First-principles data

When the (11-20) surface of CdZnO2 (R3m) (3.4 Å film) is calculated with GGA-PBE, the mean distance to the nearest neighbour is 1.914 Å, the distance between the film's outermost nuclei is 1.921 Å and the shortest distance between two atoms is 1.839 Å.
We ran GGA-PBEsol on N substituting for O (next to 3 Cd and 1 Sn) in CdSnO3 (C2/m) (5.56% N) and found that its net spin moment of the cell is 1 μB.
We ran GGA-PBE on Pt2Rh (P-3m1) and found that its density of states within about 0.2 eV of the Fermi level is 1.920 states/eV per atom and its mean Fermi velocity is 3.505 10⁵ m/s.
When a substitutional antimony impurity at the germanium site (3-fold site) in monoclinic Ge2SiC3 (Cm) (1 out of 12) is calculated with GGA-PBE, the theoretical gap between filled and empty levels is 0.000 eV.
We ran GGA-PBE on orthorhombic HfZr2N3 (Immm) and found that its density of states within about 0.2 eV of the Fermi level is 0.308 states/eV per atom.
When the (100) face of orthorhombic PtNiGeSi (Pmn21) (7.0 Å slab) is calculated with GGA-PBEsol, the mean distance to the nearest neighbour is 2.330 Å, the distance between the film's outermost nuclei is 5.614 Å and the shortest distance between two atoms is 2.223 Å.
When monoclinic Ta5Nb (P2/m) is calculated with DFT-LDA, the theoretical band gap is 0.00 eV.
When the (11-20) face of trigonal InBP2 (P3m1) (5.5 Å slab) is calculated with GGA-PBE, the density of states within about 0.2 eV of the Fermi level is 0.315 states/eV per atom.
When neutral lanthanum on the bismuth site in tetragonal LaBiAl2O6 (I-42m) (relative to the pure elements, supercell of 40 atoms) is calculated with PBE+D3(BJ) (remark: doubtful: it includes the strain energy of another functional's geometry), the formation energy is -6.44 eV.
We ran r²SCAN on trigonal ordered Mg0.25Zn0.75O (P3m1) and found that its theoretical smallest direct gap is 1.665 eV. In the lab, Mg0.25Zn0.75O (alloy, wurtzite, P63mc) shows a band gap of 3.8 eV (film, 300 K, optical absorption).
When the (100) surface of IrNiSi2 (Pmn21) (7.0 Å film) is calculated with PET-OMat-S (machine-learned potential), the surface energy is 1.85 J/m2.
When a neutral Al interstitial in In4AlPAs4 (Cm) (30-atom cell) is calculated with r²SCAN (remark: doubtful: the moment doesn't fit the electron count, so bands are partly filled on this k-mesh), the theoretical gap between filled and empty levels is 0.000 eV.